FeI2 (P-3m1), -4.5% biaxial strain in the (0001) plane; rev-vdW-DF2 (remark: doubtful: the average over energy may be far from the value at the Fermi level itself, and can even change the other way); DOS within ~0.4 eV of E_F: 1.074 states/eV per atom
Al3Pd2 (P-3m1), fixed Al3Ni2 cell; DFT-PBEsol; DOS within ~0.2 eV of E_F: 0.205 states/eV per atom; directionally averaged bare plasma frequency: 6.265 eV; ħω_p,ab: 6.678 eV; ħω_p,c: 5.343 eV; directionally averaged resistivity–mean free path product: 12.86 10⁻¹⁶ Ω m²; ρλ figure of merit for basal-plane transport: 11.37 10⁻¹⁶ Ω m²
dyscrasite (Ag3Sb) (Pmm2), biaxially strained by +1.5% in the (001) plane; DFT-PBEsol; DOS within ~0.2 eV of E_F: 0.285 states/eV per atom; ⟨v_F⟩: 9.598 10⁵ m/s; strain energy per atom: 2.495 meV atom⁻¹; average in-plane stress (tensile positive): 1.422 GPa
TiTaMoAl (F-43m); DFT-PBE (remark: without LO-TO splitting); top zone-centre optical mode: 318 cm⁻¹
Sc2Mn2N3Cl3 (P-6m2); PET-OMat-S (machine-learned potential) (remark: without LO-TO splitting); top zone-centre optical mode: 567 cm⁻¹
hexagonal Mg2Ni (P6222), +1.2% biaxial strain in the (11-20) plane; PET-OMat-S (machine-learned potential); cell volume per atom: 17 Å^3/atom; vs measured: unstrained Mg2Ni (P6222): volume = 17.17 Å³/atom (diffraction)
Li2NbSbSe6 (R-3); PET-OMAD-S (machine-learned potential); K_0: 41 GPa
NaScO2 (I4_1/amd), under 4.5 GPa pressure; SevenNet-l3i5 (machine-learned potential); cell volume per atom: 11 Å^3/atom; vs measured: NaScO2 (R-3m) at ambient pressure: volume = 11.77 Å³/atom (diffraction)